rev-vdW-DF2 run on SnSb₂Te₄ (R3̄m), two-dimensional crystal, 2-layer finished: E_vac − E_VBM = 4.86 eV
HSE06@PBE run on orthorhombic silver sulfate (Fddd), (010) slab, 5.7 Å slab finished: E_vac − E_VBM = 7.69 eV
PBE run on AgCrP2Se6 (C2), sheet, 1 layer finished: E_vac − E_VBM = 5.33 eV
PBE+D3(BJ) run on rock salt magnesium sulfide (Fm3̄m), (110) slab, 11.0 Å slab finished: E_vac − E_VBM = 5.31 eV
HSE06 run on Al₄P₂AsSb (R3m), (112̄0) slab, 6.1 Å slab (remark: doubtful: the step to a band edge, which was taken from another method's bands, may not hold here) finished: E_vac − E_VBM = 5.55 eV
r2SCAN run on ordered Cd₀.₅Hg₀.₅Se (P3m1), (112̄0) slab, 4.4 Å slab finished: E_vac − E_VBM = 5.96 eV
PBE run on ordered Mg₀.₆Zn₀.₄O (C2/m), (100) slab, 8.7 Å slab finished: E_vac − E_VBM = 4.25 eV
HSE06@PBE run on SrZn₂N₂ (P3̄m1), (112̄0) slab, 3.6 Å slab finished: E_vac − E_VBM = 3.89 eV
PBE run on open-framework silicon (Si24), (001) slab, 12.7 Å thick hydrogen-passivated film finished: E_vac − E_VBM = 4.41 eV
PBE+D3(BJ) run on Ga₂InPAs₂ (I4̄m2), (100) slab, 4.0 Å slab finished: E_vac − E_VBM = 4.87 eV
rev-vdW-DF2 run on Ni2Cl3Br (C2/m), sheet, 1 layer finished: E_vac − E_VBM = 6.39 eV
r2SCAN+D3(BJ)+SOC run on ordered HfS₁.₅Se₀.₅ (Cm), two-dimensional crystal, 1-layer finished: E_vac − E_VBM = 6.28 eV
optB88-vdW run on 2H-WTe2 (P63/mmc), sheet, 1 layer finished: E_vac − E_VBM = 4.85 eV
HSE06@PBE run on Na3Li3Cl4I2 (P2/m), (110) surface, 3.5 Å film finished: E_vac − E_VBM = 6.88 eV
PBE+D3(BJ) run on vacancy-ordered double perovskite cesium hexachloroplumbate(IV) (Fm3̄m), (110) slab, 7.7 Å slab finished: E_vac − E_VBM = 7.33 eV
PBE run on w-boron nitride (P6₃mc), (101̄0) slab, 8.8 Å slab finished: E_vac − E_VBM = 6.45 eV
WC run on thortveitite (scandium disilicate) (C2/m), (110) slab, 15.2 Å slab finished: E_vac − E_VBM = 7.11 eV
PBE run on Cu₃AlIn₂O₆ (C2/m), (010) slab, 14.2 Å slab finished: E_vac − E_VBM = 4.07 eV
HSE06@PBE run on Sn7S2Se5 (C2/m), (110) surface, 8.1 Å film finished: E_vac − E_VBM = 5.04 eV
PBE+D3(BJ) run on zinc-blende GaAs (F-43m), (110) surface, 16.1 Å film finished: E_vac − E_VBM = 4.87 eV; vs expt.: ionisation energy = 5.47 eV ((110) face)
r2SCAN+rVV10 run on SnSiO4 (P21212), (010) surface, 4.9 Å film finished: E_vac − E_VBM = 8.43 eV
HSE06@PBE run on rock salt lead selenide (Fm3̄m), (001) slab, 6.2 Å slab finished: E_vac − E_VBM = 4.81 eV
PBEsol run on ordered CdS₀.₈Te₀.₂ (R3m), (112̄0) slab, 4.2 Å slab finished: E_vac − E_VBM = 5.82 eV
HSE06 run on ordered Cd₀.₅Hg₀.₅Te (Pmc2₁), (110) slab, 11.9 Å slab finished: E_vac − E_VBM = 5.54 eV
HSE06@PBE run on ordered Mg₀.₅Hg₀.₅Se (R3m), (112̄0) slab, 10.7 Å slab finished: E_vac − E_VBM = 6.21 eV
r2SCAN run on indium(I) bromide (InBr) (Cmcm), (010) slab, 18.1 Å slab finished: E_vac − E_VBM = 4.39 eV
PBE run on potassium yttrium tetrafluoride (KYF₄), film with its surfaces parallel to the (112̄0) planes, ~8 Å thick, indexed on the ordered crystal's axes, outermost K replaced by Rb finished: E_vac − E_VBM = 7.53 eV
r2SCAN run on Al₄TeSeS₂, two-dimensional crystal (remark: doubtful) finished: E_vac − E_VBM = 5.59 eV
PBEsol run on Pb₅S₂Se₂Te (R3̄m), (112̄0) slab, 4.3 Å slab finished: E_vac − E_VBM = 4.75 eV
r2SCAN+rVV10 run on InGaSSe (P3̄m1), two-dimensional crystal, 3-layer (remark: doubtful) finished: E_vac − E_VBM = 5.94 eV
PBEsol run on Ga₂AlP₃ (I4̄m2), (100) slab, 3.9 Å slab finished: E_vac − E_VBM = 5.73 eV
PBEsol run on Mg₃HgSTe₃ (P3m1), (112̄0) slab, 8.9 Å slab finished: E_vac − E_VBM = 5.49 eV